Simulation summary

## rhombohedral ZnSiPAs (#160), (0001)-plane biaxial strain: -1%
SevenNet-l3i5 (machine-learned potential) results
energy relative to the unstrained cell: 1.307 meV/atom
mean in-plane stress, positive in tension: -1.009 GPa

## orthorhombic lanthanum bismuth antimonide La<sub>4</sub>BiSb (#42)
PBEsol results
density of states within about 0.4 eV of the Fermi level: 1.177 states/eV per atom

## Ga3Al3P4As2 (Pmm2), -1% uniaxial strain along [010]
GFN1-xTB (tight binding) results
energy relative to the unstrained cell: 0.691 meV/atom
uniaxial stress, positive in tension: -1.007 GPa

## orthorhombic ZrSi<sub>2</sub>O<sub>6</sub> (#21), applied [001]–[100] shear of +4.5%
LDA results
calculated smallest direct gap: 4.981 eV

## PbSi7C8 (R3m), +0.5% biaxial strain in the (0001) plane
PBEsol results
lattice constant a: 3.167 Å
lattice constant c: 62.29 Å
density: 4.604 g/cm³
mean distance to the nearest neighbour: 1.897 Å
shortest distance from Pb to its first shell of neighbours: 2.115 Å
longest distance from Pb to its first shell of neighbours: 2.283 Å

## rutile niobium dioxide
PBE results
density: 5.770 g/cm³
mean distance to the nearest neighbour: 2.031 Å
lattice constant a: 4.963 Å
lattice constant c: 2.919 Å
mean distance from the Nb site to its 6 nearest neighbours: 2.062 Å
experimental value: density = 5.9 g/cm³ (rutile type), a = 4.846, c = 3.031 Å (rutile, high-temperature form)

## trigonal YAlBN<sub>3</sub> (#156)
MACE-MPA-0 (machine-learned potential) results
lowest optical phonon at the zone centre (negative if imaginary): -68.62 cm⁻¹

## cubic V-Ir compound VIr<sub>3</sub> (#221), at the lattice parameters of TaIr<sub>3</sub>
SevenNet-l3i5 (machine-learned potential) results
bulk modulus: 216 GPa

## monoclinic GeSi<sub>2</sub>O<sub>6</sub> (#5), under uniaxial strain of +1.5% in the [010] direction
PBE results
lattice constant a: 8.791 Å
lattice constant b: 5.079 Å
lattice constant c: 5.564 Å
density: 3.005 g/cm³
mean distance to the nearest neighbour: 1.645 Å
shortest distance from O to its first shell of neighbours: 1.628 Å

## monoclinic SnGe<sub>2</sub>C<sub>3</sub> (#9), ordered Cc structure
PBEsol results
formation energy: 0.5 eV per atom

## hexagonal silver aluminate (#194), (0001)-plane biaxial strain: +0.5%
PBEsol results
lowest optical phonon at the zone centre (negative if imaginary): 48.52 cm⁻¹
mean electronic relative permittivity: 5.917
long-wavelength refractive index (mean over directions): 2.433
birefringence (extraordinary less ordinary index): -0.171

## rutile nickel fluoride, (001)-plane biaxial strain: +1%
PBEsol results
remark: doubtful
volume: 11 Å³ per atom
experimental value: unstrained NiF2 (P42/mnm): volume = 11.12 Å³/atom (diffraction)

## GeSb<sub>2</sub>SeTe<sub>3</sub>, sheet
PBE0@PBE results
calculated band gap: 1.0 eV

## L10 NiZn (P4/mmm), -1.6% biaxial strain in the (001) plane
PBE results
lattice constant a: 2.673 Å
lattice constant c: 3.360 Å
density: 8.582 g/cm³
mean distance to the nearest neighbour: 2.529 Å
shortest distance from Zn to its first shell of neighbours: 2.529 Å
longest distance from Zn to its first shell of neighbours: 2.673 Å
experimental value: unstrained NiZn (β1, tetragonal AuCu type, P4/mmm): a = 2.76, c = 3.22 Å

## Li5TaO5 (C2/m)
LDA results
remark: doubtful
hole mass (harmonic mean over directions): 1.727 m_e

## monoclinic Ga<sub>2</sub>Al<sub>2</sub>N<sub>3</sub>P (#6)
PBEsol results
shear modulus (Hill average): 83.63 GPa
Young's modulus (Hill average): 212.0 GPa
Poisson's ratio (Hill average): 0.267
Vickers hardness (empirical estimate): 12.63 GPa
longitudinal speed of sound in a polycrystal: 7.812 km/s

## monoclinic scandium indium nitride ScInN<sub>2</sub> (#8)
PBE results
volume: 15 Å³ per atom

## stannite copper manganese tin sulfide (#121)
WC results
density of states within about 0.2 eV of the Fermi level: 0.107 states/eV per atom
spin polarisation near the Fermi level: 16.83 %
largest spin moment on one atom: 4.242 μB
experimental value: ordered moment = 4.28 μB (for Mn, at 2 K, by neutron diffraction, on a single crystal)

## tetragonal calcium zirconium titanium oxide Ca<sub>2</sub>ZrTiO<sub>6</sub> (#87)
PBE results
remark: doubtful
mean electron effective mass: 1.03 electron masses

## orthorhombic V-Ni-Cu compound VNiCu (#44), +3% axial strain along [001] at fixed cross-section
PET-OMat-S (machine-learned potential) results
energy relative to the unstrained cell: 9.767 meV/atom
uniaxial stress, positive in tension: 8.340 GPa

## orthorhombic silica (#40), (100)-plane biaxial strain: +2%
HSE06@PBE results
calculated band gap: 7.4 eV
experimental value: unstrained SiO2 (quartz, P3121): band gap = 9.0 eV (approximate)

## trigonal Co-Cu compound CoCu<sub>5</sub> (#164)
MACE-MPA-0 (machine-learned potential) results
bulk modulus: 137 GPa

## monoclinic ZrWSn<sub>2</sub>Se<sub>4</sub>S<sub>4</sub> (#12), (100)-plane biaxial strain: -0.75%
LDA results
energy relative to the unstrained cell: 0.575 meV/atom
mean in-plane stress, positive in tension: -0.547 GPa

## rhombohedral cadmium zinc tin oxide CdZnSn<sub>2</sub>O<sub>6</sub> (#146), (0001)-plane biaxial strain: -1%
PBE results
mean electron effective mass: 0.17 electron masses

## tetragonal hafnium oxide (#137)
rSCAN results
volume: 11 Å³ per atom
experimental value: HfO2 (P21/c): volume = 11.53 Å³/atom (diffraction)

## MoSeTe, sheet
LDA results
calculated band gap: 1.4 eV

## YScN2 (P4/mmm)
MACE-MPA-0 (machine-learned potential) results
elastic constant C44: 149.0 GPa
Poisson's ratio (Hill average): 0.192
longitudinal speed of sound in a polycrystal: 8.597 km/s
transverse speed of sound in a polycrystal: 5.310 km/s
elastic Debye temperature: 736.1 K

## orthorhombic BIn<sub>3</sub>As<sub>4</sub> (#38)
MACE-MPA-0 (machine-learned potential) results
formation energy: 0.0 eV per atom

## cubic cobalt nickel silicide CoNiSi (#216), at the lattice parameters of PtNiSi
r2SCAN results
net magnetic moment: 0.7 μB per atom

## hexagonal mercury sulfide (#186), applied [11-20]–[1-100] shear of +1.12%
PET-OMat-S (machine-learned potential) results
energy relative to the unstrained cell: 0.145 meV/atom
shear stress: 0.167 GPa

## trigonal vanadium cobalt nickel silicide V<sub>3</sub>Co<sub>2</sub>NiSi<sub>3</sub> (#156)
PBEsol results
remark: doubtful: it includes the strain energy of another functional's geometry
formation energy: -0.3 eV per atom

## B4 magnesium oxide, under uniaxial strain of -1.6% in the [1-100] direction
MACE-MPA-0+D3(BJ) (machine-learned potential) results
energy relative to the unstrained cell: 1.195 meV/atom
uniaxial stress, positive in tension: -2.018 GPa